Within rSCAN, hexagonal diamond Si (uniaxial strain ∥ [11-20]: +0.8%) is found to have an average volume per atom of 20.2 Å³/atom. Experiment gives unstrained Si (Fd-3m) a volume of 20.02 Å³/atom (300 K, diffraction). NaPF6 (space group #225) (under biaxial strain of +3% in the (001) plane) was studied in vdW-DF-C09, where its average volume per atom equals 15.1 Å³/atom. Experimentally, unstrained NaPF6 (Fm-3m) has a volume of 13.79 Å³/atom (diffraction). Within PBEsol, alpha-BeO (at a pressure of 3 GPa) (remark: without LO-TO splitting) is found to have a maximum zone-center phonon frequency (no LO-TO splitting) of 881 cm^-1. Experimentally, BeO (bromellite, P63mc) at ambient pressure has a highest zone-centre phonon of 1097 cm⁻¹ (Raman). Within PBEsol, WC-type VN is found to have a bulk resistivity × MFP, c direction of 55.94 10⁻¹⁶ Ω m². Within PBE, intermetallic NbMo (space group #221) is found to have a density of states within about 0.2 eV of the Fermi energy of 0.596 states/eV per atom, an isotropic shear modulus μ (Hill approximation) of 78.56 GPa, a Young's modulus (Voigt–Reuss–Hill average) of 210.1 GPa, an elastic modulus C11 of 370.8 GPa, an elastic modulus C12 of 138.0 GPa and an elastic modulus C44 of 60.10 GPa. Within PBEsol, titanium antimonide (Ti3Sb) (space group #223) is found to have a Poisson's ratio (Hill) of 0.398, a polycrystalline longitudinal elastic wave velocity v_l of 5.103 km s⁻¹, a transverse wave speed c_T in a polycrystalline solid of 2.099 km s⁻¹ and an elastic Debye temperature θ_D of 274.5 K. As measured, it has a Debye temperature of 251 K (polycrystal, calorimetric, T³ term of the low-temperature heat capacity). Within PBEsol, B2 MgAg is found to have a density of states within about 0.2 eV of the Fermi energy of 0.280 states/eV per atom, a mean Fermi speed of 12.72 10⁵ m/s, an isotropic shear modulus μ (Hill approximation) of 31.84 GPa, a Young's modulus (Voigt–Reuss–Hill average) of 83.42 GPa, an elastic modulus C11 of 90.99 GPa and an elastic modulus C12 of 64.15 GPa. Experiment gives MgAg (Pm-3m) a C11 of 85.35 GPa (beta', single crystal, 200 K) and a C12 of 57.65 GPa (beta', single crystal, 200 K). AlB2-type TiB2 (space group P6/mmm) was studied in PBEsol, where its elastic modulus C33 equals 479.1 GPa, its elastic modulus C44 equals 276.4 GPa, its highest zone-center phonon frequency of the computed cell equals 902.8 cm^-1, its Poisson's ratio (Hill) equals 0.118, its polycrystalline longitudinal elastic wave velocity v_l equals 11.70 km s⁻¹ and its transverse wave speed c_T in a polycrystalline solid equals 7.696 km s⁻¹. Measurements on TiB2 (P6/mmm) find a C33 of 440 GPa (single crystal), a C44 of 250 GPa (single crystal), a Poisson's ratio of 0.11 (ceramic, hot pressed), a longitudinal speed of sound of 11000 m/s (ceramic, hot-pressed armor-grade) and a transverse speed of sound of 7.53 km/s (polycrystal, 293 K, evaluation of measured elastic moduli). Within PBEsol, VTaC2 (space group P-6m2) (remark: without LO-TO splitting) is found to have a maximum zone-center phonon frequency (no LO-TO splitting) of 797 cm^-1. Within LDA, yttrium indium nitride (YInN2) (space group #156) (remark: doubtful) is found to have a hole effective mass m_h* harmonically averaged over directions of 2.352 mₑ. Ca2PI (space group #166) was studied in PBEsol, where its elastic modulus C33 equals 56.97 GPa, its elastic modulus C44 equals 20.97 GPa, its Poisson's ratio (Hill) equals 0.240, its polycrystalline longitudinal elastic wave velocity v_l equals 4.427 km s⁻¹, its transverse wave speed c_T in a polycrystalline solid equals 2.591 km s⁻¹ and its elastic Debye temperature θ_D equals 279.6 K. hafnium vanadium boride (Hf2VB6) (space group #166) was studied in LDA, where its average volume per atom equals 9.0 Å³/atom. Within PBEsol+D3(BJ), BN (space group F-43m) (+0.5% biaxial strain in the (001) plane) is found to have an elastic strain energy of 0.802 meV/atom and a direction-averaged in-plane stress σ_ip (positive for tension) of 4.301 GPa. Within PBEsol, LaNiBN (space group #129) is found to have an ab-plane electron-phonon resistivity at room temperature of 18.73 μΩ cm, a phonon-limited resistivity along the c axis at room temperature of 45.02 μΩ cm, a total EPC strength λ of 0.528 and an electronic mean free path at room temperature of 5.806 nm. Within PBEsol, strontiofluorite (SrF2) is found to have a conduction-band effective mass of 0.51 mₑ. ordered Ga0.5Al0.5N (space group #160) was studied in PBEsol, where its frequency of the lowest Γ-point optical mode (negative values denote imaginary frequencies) equals 175.4 cm^-1, its orientation-averaged phonon thermal conductivity at room temperature equals 143.1 W/(m K), its basal-plane (⊥ c) lattice thermal conductivity at room temperature equals 160.8 W/(m K), its c-axis lattice thermal conductivity at room temperature equals 107.9 W/(m K) and its direction-averaged lattice contribution to the thermal conductivity at room temperature with every element isotopically pure equals 155.0 W/(m K).